Computed values

With PET-OMat-S+D3(BJ) (machine-learned potential), we obtain for a sheet of HfNBr (strained +3% along both in-plane axes) a strain energy of 23.95 meV/atom and an average in-plane stress σ_2D (+ tensile, − compressive) of 5.009 N/m.
Calculations on In2AlPSb2 (I-4m2) with SCAN (remark: doubtful: it includes the strain energy of another functional's geometry) yield a heat of formation of -0.21 eV atom⁻¹.
Calculations on rhombohedral Pb2SSe (R-3m, No. 166) with HSE06@PBE yield a calculated E_g of 0.72 eV. Experiment gives PbS0.5Se0.5 (alloy, Fm-3m) a band gap of 0.33 eV (300 K).
Calculations on Sn5Se4Te (C2/m) with GGA-PBEsol yield a volume per atom of 27.1 Å³ per atom.
Calculations on InTe (P-6m2) with r2SCAN+rVV10 yield a lowest optical-branch frequency at the BZ center (negative for an imaginary mode) of 16.85 cm-1.
With AM05, we obtain for anti-NiAs-type NbN (remark: doubtful) a Fermi-surface average of v_F of 4.798 10⁵ m/s.
Calculations on hexagonal NaBr (P6_3/mmc, No. 194) (initial space group P-62m) with revPBE yield a G_H of 8.67 GPa, a Young's modulus E in the Hill approximation of 22.14 GPa, a ΔE relative to the CsCl-type structure of -91.03 meV/atom, a Poisson's ratio (Voigt–Reuss–Hill average) of 0.278, a longitudinal sound speed in the polycrystalline material of 3.154 km/s and a v_t (polycrystal) of 1.750 km/s. When NaBr (Fm-3m) is measured, the shear modulus is 11.6 GPa, the Poisson's ratio is 0.26 and the transverse speed of sound is 1.885 km/s (298 K). When NaBr (cubic, Fm-3m) is measured, the Young's modulus is 28 GPa (293 K, polycrystal average from single-crystal data). When NaBr (rock salt, Fm-3m) is measured, the longitudinal speed of sound is 3.355 km/s (295 K, Hill average of single-crystal elastic constants, ultrasonic pulse).
With r²SCAN, we obtain for GaAlAs2 (P3m1) a heat of formation of -0.53 eV atom⁻¹.
With PET-OMat-S (machine-learned potential), we obtain for Fe3Cu3Se4 (Cm) a lowest optical-branch frequency at the BZ center (negative for an imaginary mode) of 51.96 cm-1.
Calculations on hexagonal Cu3S2Se (P-6m2, No. 187) with rev-vdW-DF2 yield a calculated E_g of 0.00 eV.
Calculations on orthorhombic La2ScAl3O9 (Cmmm, No. 65) with GGA-PBE yield a hole effective mass (harmonic mean over directions) of 0.867 mₑ.
Calculations on hexagonal ZrN (P6_3/mmc, No. 194) (+1% strain along [0001], no Poisson relaxation) with SevenNet-l3i5 (machine-learned potential) yield a strain energy of 1.738 meV/atom and a uniaxial stress σ (positive in tension) of 4.499 GPa.
With LDA, we obtain for orthorhombic Sc2ZrAs2Se2 (Pmmm, No. 47) (biaxial ε_∥ = +1.5%, (010) plane) a DOS within ~0.2 eV of E_F of 0.426 states/eV per atom.
Calculations on cubic Cu (Fm-3m, No. 225) with LDA yield a bulk modulus B of 187 GPa. Experimentally, it has a bulk modulus of 140 GPa (293 K, soft).
Calculations on rhombohedral RbLaS2 (R-3m, No. 166) (-1.6% uniaxial deformation along [0001]) with GGA-PBEsol yield a mean ε_trans of 0.384 %.
Calculations on hexagonal Gd2Au2GaAs (P-6m2, No. 187) with GGA-PBEsol yield a total magnetic moment per atom of 2.37 μB per atom.
With SevenNet-l3i5 (machine-learned potential), we obtain for tetragonal Fe2NiB (I-4, No. 82) (biaxial ε_∥ = +1%, (001) plane) a volume per atom of 9.6 Å³ per atom.
With r²SCAN, we obtain for trigonal W3VS7Se (P3m1, No. 156) a total magnetic moment per atom of 0.08 μB per atom.
Calculations on monoclinic TaCu (C2/m, No. 12) (biaxial ε_∥ = -1%, (010) plane) with GGA-PBE yield a unit-cell edge length a of 12.43 Å, a unit-cell parameter b of 4.255 Å, a c of 6.649 Å, a density of 13.16 g/cm³, a nearest-neighbor distance averaged over all atoms of 2.496 Å and a distance from copper to the closest atom in its first coordination shell of 2.359 Å.
With LDA, we obtain for Pb2ZrNbO6 (P4/mmm) (at 8 GPa) a volume per atom of 13.0 Å³ per atom.
Calculations on tetragonal MgSn5O6 (P4mm, No. 99) (biaxial ε_∥ = -0.75%, (001) plane) with vdW-DF-cx yield an electron effective mass of 0.37 mₑ.
With HSE06@PBE, we obtain for monoclinic SnGe3Se2S2 (Pm, No. 6) (biaxial ε_∥ = +3%, (001) plane) a calculated E_g of 1.57 eV.
Calculations on NbMo (Pm-3m) with PW91 yield a volume per atom of 17.0 Å³ per atom.
Calculations on zinc-blende GaN (F-43m) (+3% biaxial strain in the (001) plane, other dimensions held) with GGA-PBEsol (remark: without LO-TO splitting) yield an ω_max(Γ) of 492 cm-1. Experimentally, unstrained GaN (F-43m) has a highest zone-centre phonon of 552 cm⁻¹.
With PBE+D3(BJ), we obtain for trigonal InGaSSe (P3m1, No. 156) (biaxial ε_∥ = +3.6%, (0001) plane) a unit-cell edge length a of 3.948 Å, a c of 15.62 Å, a density of 4.656 g/cm³, a nearest-neighbor distance averaged over all atoms of 2.542 Å, a distance from indium to the closest atom in its first coordination shell of 2.549 Å and a longest In–neighbour distance in the first coordination sphere of 2.638 Å.
With GGA-PBEsol, we obtain for orthorhombic InAl (Cmmm, No. 65) a DOS within ~0.2 eV of E_F of 0.465 states/eV per atom and a Fermi-surface average of v_F of 14.47 10⁵ m/s.
Calculations on rhombohedral KBiTe2 (R-3m, No. 166) (with the lattice vectors of TlBiTe2) with SevenNet-0 (machine-learned potential) yield a G_H of 11.57 GPa, a Young's modulus E in the Hill approximation of 30.60 GPa, an elastic constant C11 of 48.50 GPa, an elastic constant C12 of 19.22 GPa, an elastic constant C13 of 22.85 GPa and an elastic constant C33 of 34.34 GPa.
With PET-MAD-S 1.6+D3(BJ) (machine-learned potential), we obtain for monoclinic Bi2IBr (Cm, No. 8) a volume per atom of 38.3 Å³ per atom.
With GGA-PBEsol, we obtain for orthorhombic AlGaPAs (Pmc2_1, No. 26) (shear strain of +2.4% between the [001] and [010] directions) a nearest-neighbor distance averaged over all atoms of 2.386 Å, a distance from arsenic to the closest atom in its first coordination shell of 2.435 Å and a longest As–neighbour distance in the first coordination sphere of 2.454 Å.
With GGA-PBE, we obtain for C11b WSi2 a volume per atom of 13.7 Å³ per atom. Measurements on it find a volume of 13.48 Å³/atom (diffraction).
Calculations on θ-Al2O3 (C2/m, No. 12) with rigid-ion Morse (force field) yield a lowest optical-branch frequency at the BZ center (negative for an imaginary mode) of 179.8 cm-1.
Calculations on trigonal InAlCO (P3m1, No. 156) (biaxial ε_∥ = +1.2%, (0001) plane) with GGA-PBEsol yield an out-of-plane strain normal to (0001) of -1.031 %.